DFT results

Calculations on InAl3P2As2 [Cm] with N12-SX yield a calculated min. direct gap of 2.617 eV.
With PBEsol, we obtain for the (100) surface of Cd2SnSiP4 [I-4] (8.6 Å film) a calculated min. direct gap of 0.957 eV.
With LDA, we obtain for Ga2TeSe [P63mc] a calculated min. direct gap of 0.465 eV. Measurements on GaTe0.5Se0.5 (alloy, monoclinic, C2/m) find a band gap of 1.8 eV (nanostructure, photoluminescence).
With HSE06, we obtain for the (010) surface of SrHOI [Pnma] (8.4 Å film) a calculated min. direct gap of 4.507 eV.
With TM, we obtain for a (11$\bar{2}$0)-oriented surface of LiN$_3$ [R$\bar{3}$m, rhombohedral] (9.7 Å thin film) a calculated min. direct gap of 3.466 eV.
Calculations on a (100)-oriented surface of BaCaCdAs$_2$ [Cmc2$_1$, orthorhombic] (6.6 Å thin film) with r²SCAN+rVV10 yield a calculated min. direct gap of 0.660 eV.
With HSE06, we obtain for a (001)-oriented surface of ordered PbSe$_{0.8}$Te$_{0.2}$ [Immm, orthorhombic] (10.9 Å thin film) a calculated min. direct gap of 0.476 eV.
With HSE12s, we obtain for the (010) surface of BeZnS2 [Pmn21] (14.5 Å film) a calculated min. direct gap of 4.042 eV.